Calculated properties

When Ba4CoCuO6 in C2/m is calculated with mTASK, the max. atomic spin moment m_s is 2.967 μB.

We ran HSE06 on Al4CuInO8 in R3m, rhombohedral (fixed CuAl4GaO8 cell) and found that its minimum optical phonon frequency ω_min at the Γ point (imaginary modes negative) is 105.8 cm-1.

We ran LDA+SOC on BaK2S2 in I4/mmm, tetragonal (remark: doubtful) and found that its conduction-band effective mass is 0.57 m_e.

We ran DD-PBE0 on AlAsHNa in P63mc, hexagonal and found that its theoretical E_g^dir is 3.609 eV.

We ran r2SCAN on Sr3CaBi6 in C2 and found that its average volume per atom is 34.9 Å3/atom.

When 3R-NbSe2 in R3m, rhombohedral (-1.5% uniaxial deformation along [11-20], cell otherwise fixed) is calculated with rVV10, the density of states N(E) averaged over approximately E_F ± 0.2 eV is 0.968 states/eV per atom, the avg. Fermi velocity v_F is 2.290 10⁵ m/s, the E_strain is 2.206 meV per atom and the σ_uniaxial (tensile > 0) is -2.123 GPa.

When AgLaO2 in R-3m, rhombohedral is calculated with DSH, the theoretical bandgap is 5.11 eV.

When 2H-S2Ta in P63/mmc, hexagonal (under biaxial strain of -1.5% in the (0001) plane) is calculated with LDA, the average volume per atom is 17.3 Å3/atom. As measured, unstrained S2Ta (P63/mmc) has a volume of 19.18 Å³/atom (diffraction).

When AuBrClINa4 in P2/m, monoclinic is calculated with r2SCAN, the average volume per atom is 27.1 Å3/atom.

We ran r²SCAN+D4 on LiSi in P3m1, trigonal and found that its density of states N(E) averaged over approximately E_F ± 0.2 eV is 0.048 states/eV per atom.

When Mg2CdZnS4 in P-4m2 is calculated with LDA (remark: doubtful), the reciprocal of the direction-averaged inverse hole effective mass is 0.467 m_e.

We ran r2SCAN on AuNb4 in Fmmm, orthorhombic (remark: without LO-TO splitting) and found that its highest optical phonon frequency at Γ is 194 cm-1.

We ran HISS on AlGa2Ir2NiTi3 in Amm2, orthorhombic and found that its average volume per atom is 14.3 Å3/atom.

We ran HSE06 on Al3CoNi2Zr3 in P-62m, hexagonal and found that its density of states N(E) averaged over approximately E_F ± 0.2 eV is 0.468 states/eV per atom.

When CdCsLiO2 in C2/m, monoclinic is calculated with PBEsol, the compression modulus is 48 GPa.

When AuCs3Rb2Sb2 in R-3m, rhombohedral is calculated with PBEsol, the compression modulus is 15 GPa.

When Mo2S6Sn in P-3m1, trigonal (fixed Hf2SnS6 cell) is calculated with rVV10 (remark: without LO-TO splitting), the highest optical phonon frequency at Γ is 331 cm-1.

We ran TPSS on B2IrN2NiY2 in P-4m2, tetragonal and found that its average volume per atom is 12.1 Å3/atom.

When ZrNbC in P-62m is calculated with PET-OMat-S (machine-learned potential), the minimum optical phonon frequency ω_min at the Γ point (imaginary modes negative) is 84.42 cm-1.

When AgBaNaSe4V in I-4, tetragonal is calculated with r2SCAN (remark: without LO-TO splitting), the highest optical phonon frequency at Γ is 321 cm-1.

We ran r²SCAN+SOC on Ag2PbSnCl6 in R3 and found that its ΔE_f is -0.96 eV per atom.

When CSnY2 in R-3m, rhombohedral is calculated with LDA (VWN), the density of states N(E) averaged over approximately E_F ± 0.2 eV is 0.356 states/eV per atom and the avg. Fermi velocity v_F is 5.319 10⁵ m/s.

We ran PBEsol on CdHgS2 in C2, monoclinic and found that its minimum optical phonon frequency ω_min at the Γ point (imaginary modes negative) is 31.74 cm-1.

We ran GLLB-SC on Hf4S6Se4Ti in P3m1, trigonal (+1% uniaxial deformation along [1-100], cell otherwise fixed) and found that its theoretical bandgap is 0.84 eV.

We ran HSEsol on Ni4YbZn in F-43m, cubic and found that its theoretical bandgap is 0.00 eV.

We ran Stillinger-Weber (force field) on Cd3S3Te2Zn2 in C2, monoclinic and found that its polycrystalline shear modulus in the Voigt-Reuss-Hill approximation is 29.80 GPa, its VRH Young's modulus is 77.08 GPa, its maximum phonon frequency at Γ (simulation cell) is 425.8 cm-1, its Zn5S3Te2–Cd5S3Te2 mixing energy (C2 endmembers as reference) is 19.09 meV per atom, its ν_VRH is 0.293 and its polycrystalline longitudinal sound velocity is 4.410 km/s.

When AsCuGeTe in R3m, rhombohedral is calculated with PET-OMAD-S (machine-learned potential), the compression modulus is 61 GPa.

We ran rigid-ion Morse (force field) on GeO6SnZr in Cm, monoclinic and found that its average volume per atom is 12.1 Å3/atom.

We ran PBEsol on Nb2Pt in P4/nmm, tetragonal and found that its C33 is 347.7 GPa, its C44 is 51.37 GPa, its ν_VRH is 0.367, its polycrystalline longitudinal sound velocity is 4.888 km/s, its aggregate shear-wave velocity V_S is 2.238 km/s and its Debye temperature (elastic) is 293.0 K.

We ran PET-MAD-S 1.6 (machine-learned potential) on AuLaO2 in R-3m, rhombohedral (fixed AgLaO2 cell) and found that its minimum optical phonon frequency ω_min at the Γ point (imaginary modes negative) is 82.97 cm-1.

When Ni2PdSn in P4/mmm, tetragonal is calculated with r²SCAN+rVV10 (remark: doubtful: the average over energy may be far from the value at the Fermi level itself, and can even change the other way), the density of states N(E) averaged over approximately E_F ± 0.2 eV is 0.572 states/eV per atom.

When LiNbO6Sc2 in R3, rhombohedral (under biaxial strain of +4.5% in the (0001) plane) is calculated with optB88-vdW, the theoretical E_g^dir is 3.593 eV.